| Crystal | Symmetry | System | Functional | Result | experiment |
|---|---|---|---|---|---|
| ordered Cd<sub>0.2</sub>Zn<sub>0.8</sub>Te | P3m1 | Se substitutional on Te | the study of a defect (r2SCAN+rVV10, against HSE06's band edges) | defect's formation energy in mid-gap, under the growth that favours it 0.07 eV | - |
| GeAs<sub>2</sub>Te<sub>4</sub> | R-3m | - | r2SCAN | net magnetic moment 0.00 μB per atom | - |
| Ti<sub>2</sub>In<sub>2</sub>O<sub>7</sub> | C2/m | - | a fit to the RPA's screening (on r2SCAN's bands) | inverse range of the screening 1.34 Å⁻¹ | - |
| Nb<sub>2</sub>Tl<sub>5</sub>S<sub>4</sub>Br<sub>9</sub> | Immm | (111) slab | r2SCAN+rVV10 | surface energy 0.28 J/m² | - |
| Li2TiTeO6 | Pnn2 | - | r2SCAN | net magnetic moment 0.00 μB per atom | - |
| Cr<sub>2</sub>BaO<sub>4</sub> | Pmmn | - | r2SCAN | volume 13.4 Å³ per atom | volume = 13.37 Å³/atom (diffraction) |
| PbGeS<sub>2</sub> | P2<sub>1</sub>/c | - | HSE06+D3 | computed band gap 1.93 eV | - |
| SnNbS2 | P63/mmc | - | r2SCAN+rVV10 | formation energy -1.01 eV per atom | - |